Simulation summary

When CuCo$_{4}$Ni$_{3}$ (P$\bar{4}$m2, No. 115) is calculated with PET-OMat-S (machine-learned potential), the cell volume per atom is 10.9 A^3/atom.
When W$_{4}$Se$_{7}$Te (P3m1, No. 156) is calculated with PBE+D3(BJ), the cell volume per atom is 20.4 A^3/atom.
When KSrCO$_{3}$F (P$\bar{6}$m2, No. 187) (+4.5% uniaxial strain along [0001]) is calculated with CHGNet 0.3.0 (machine-learned potential), the cell volume per atom is 17.1 A^3/atom. When unstrained KSrCO3F (P-6m2) is measured, the volume is 16.07 Å³/atom (293 K, diffraction).
We ran LAK on HfAlC$_{2}$ (R$\bar{3}$m, No. 166) (-1% biaxial strain in the (0001) plane) and found that its cell volume per atom is 11.2 A^3/atom.
We ran PBEsol on HfTiO$_{4}$ (hafnium titanate) (I$\bar{4}$m2, No. 119) (at 10 GPa) and found that its cell volume per atom is 12.0 A^3/atom.
When In$_{3}$N$_{2}$Sb (I$\bar{4}$m2, No. 119) is calculated with PBEsol, the cell volume per atom is 20.7 A^3/atom.
When InAlAsSb (Pm, No. 6) is calculated with PBE, the cell volume per atom is 29.7 A^3/atom.
We ran GFN1-xTB (tight binding) on Si (Pm-3m) (at 10 GPa) and found that its cell volume per atom is 16.2 A^3/atom. When Si (Fd-3m) at ambient pressure is measured, the volume is 20.02 Å³/atom (diffraction).
We ran r2SCAN+rVV10 on NbP (niobium monophosphide) (Fm$\bar{3}$m, No. 225) and found that its cell volume per atom is 16.3 A^3/atom.
We ran PBE on ZnSiSb$_{2}$ (P3m1, No. 156) and found that its cell volume per atom is 28.6 A^3/atom.
When Cd2ZnS3 (I-4m2) (+1.5% biaxial strain in the (001) plane) is calculated with Stillinger-Weber (force field), the cell volume per atom is 23.4 A^3/atom.
When In$_{4}$Al$_{2}$N$_{3}$As$_{3}$ (Pmm2, No. 25) (-1% biaxial strain in the (001) plane) is calculated with PBEsol, the cell volume per atom is 19.0 A^3/atom.
When In3AlAs4 (R3m) (+0.75% biaxial strain in the (0001) plane) is calculated with PBEsol, the cell volume per atom is 27.6 A^3/atom.
When KFeSe2 (C2/c) (-1.5% biaxial strain in the (001) plane) is calculated with SevenNet-0 (machine-learned potential), the cell volume per atom is 27.8 A^3/atom.
We ran PBEsol on HfZr$_{2}$WC$_{4}$ (Cm, No. 8) and found that its cell volume per atom is 11.8 A^3/atom.
When AuAg2In3 (Amm2) (-1% uniaxial strain along [100]) is calculated with LDA, the cell volume per atom is 19.4 A^3/atom.
When TiTaRe$_{2}$ (Pmmm, No. 47) (+2% biaxial strain in the (010) plane) is calculated with PBEsol, the cell volume per atom is 15.7 A^3/atom.
We ran rSCAN on Ba$_{2}$TaRuO$_{6}$ (P4/mmm, No. 123) and found that its cell volume per atom is 13.4 A^3/atom.
When Ca$_{3}$LaGe$_{8}$ (P$\bar{4}$m2, No. 115) is calculated with optB88-vdW, the cell volume per atom is 25.0 A^3/atom.
When Ga3AsP2O12 (C2) is calculated with r²SCAN, the cell volume per atom is 13.1 A^3/atom.
We ran CHGNet 0.3.0+D3(BJ) (machine-learned potential) on GeO2 (I41/amd) and found that its cell volume per atom is 10.6 A^3/atom. When GeO2 (P42/mnm) is measured, the volume is 9.26 Å³/atom (diffraction).
When LuSi$_{2}$TaO$_{8}$ (I$\bar{4}$, No. 82) (+2.4% biaxial strain in the (001) plane) is calculated with MACE-MPA-0+D3(BJ) (machine-learned potential), the cell volume per atom is 10.1 A^3/atom.
When AgCu$_{2}$In (F$\bar{4}$3m, No. 216) (at 2 GPa) is calculated with r2SCAN+SOC, the cell volume per atom is 15.2 A^3/atom.
We ran PBEsol+D3 on InP (indium monophosphide) and found that its cell volume per atom is 25.3 A^3/atom. Experimentally, it has a volume of 25.03 Å³/atom (diffraction).